crystal & space group & system & method & result & measured \\
\hline
C1 Ta1 & P6$_3$/mmc & - & LAK & atomic volume 13 Å³/atom & C1 Ta1 (Fm-3m): volume = 11.04 Å³/atom (diffraction) \\
Co2 O4 Pd1 Pt1 & C2/m & - & PBEsol & N(E) within ~0.2 eV of E$_F$ 0.192 states/eV per atom & - \\
rocksalt ZnO & Fm-3m & +1% equibiaxial strain in (111) & TPSS & calculated lowest direct bandgap 1.908 eV & unstrained ZnO (P63mc): band gap = 3.37 eV (powder, 10 K, photoluminescence) \\
Bi1 O3 Ru1 & R3c & - & MACE-MPA-0 (machine-learned potential) & atomic volume 13 Å³/atom & - \\
Ag1 In1 O2 & R-3m & - & PBE & mass density 7.643 g cm⁻³; mean NN distance 2.321 angstrom; a-axis lattice constant 3.292 angstrom; c-axis lattice parameter 17.69 angstrom; average Ag-site bond length (6 nearest neighbors) 2.613 angstrom & a = 3.277, c = 18.878 Å (diffraction) \\
In4PAs3 & Pmm2 & -2.4% biaxial strain in the (001) plane & PBEsol & maximum first-shell As–neighbour separation r$_{max}$ 2.622 angstrom; (001) out-of-plane strain 2.650 % & - \\
SnWS3Se & P3m1 & - & PBE+D3(BJ) & mass density 6.559 g cm⁻³; mean NN distance 2.525 angstrom; a-axis lattice constant 3.398 angstrom; c-axis lattice parameter 12.09 angstrom; average Sn-site bond length (6 nearest neighbors) 2.558 angstrom & - \\
ordered Sn$_{0.5}$Ge$_{0.5}$O$_2$ & I4$_1$md & - & HSE06@PBE & calculated electronic band gap 2.5 eV & - \\
hcp Cd & P6$_3$/mmc & -4.5% equibiaxial strain in (10-10) & CHGNet 0.3.0 (machine-learned potential) & lowest ω$_{opt}$(Γ) (< 0 if imaginary) 24.90 cm-1 & - \\
Mg3Sb2 & P-3m1 & - & BLYP+D3(BJ) & second-order elastic constant C$_{33}$ 92.28 GPa; second-order elastic constant C$_{44}$ 21.65 GPa; VRH Poisson's ratio 0.293; longitudinal sound velocity v$_l$ (polycrystalline) 4.375 km/s; isotropic aggregate V$_S$ 2.365 km/s; elastic Debye temperature θ$_D$ 268.9 K & longitudinal speed of sound = 3.794 km/s (polycrystal, resonant ultrasound spectroscopy), transverse speed of sound = 1.98 km/s, Debye temperature = 241 K (single crystal, calorimetric, T^3 term of low-temperature heat capacity) \\
CaTa2O6 & P42/mnm & - & PBE0@PBE & calculated electronic band gap 5.1 eV & CaTa2O6 (phase not stated): band gap = 4.0 eV \\
C1 Fe4 Ge1 Ti2 & R-3m & - & PET-OMat-S (machine-learned potential) & enthalpy of formation 0.0 eV per atom & - \\
La3 Sn1 & Pm-3m & - & LDA & atomic volume 29 Å³/atom & volume = 33.65 Å³/atom (diffraction) \\
Al2 Ir1 Ti1 & I4/mmm & - & r²SCAN+rVV10 & atomic volume 14 Å³/atom & - \\
Ba2 Mo1 O6 Zn1 & Fm-3m & -2.25% equibiaxial strain in (001) & PBEsol & mass density 6.860 g cm⁻³; mean NN distance 2.101 angstrom; shortest O–neighbor distance in the first coordination shell 1.906 angstrom; maximum first-shell O–neighbour separation r$_{max}$ 2.213 angstrom; (001) out-of-plane strain 2.736 % & - \\
ordered Sn$_{0.25}$Ge$_{0.75}$Se & Pm & -3.6% axial strain along [010] at fixed cross-section & rev-vdW-DF2 & mean NN distance 2.604 angstrom; shortest Ge–neighbor distance in the first coordination shell 2.570 angstrom; maximum first-shell Ge–neighbour separation r$_{max}$ 2.632 angstrom & - \\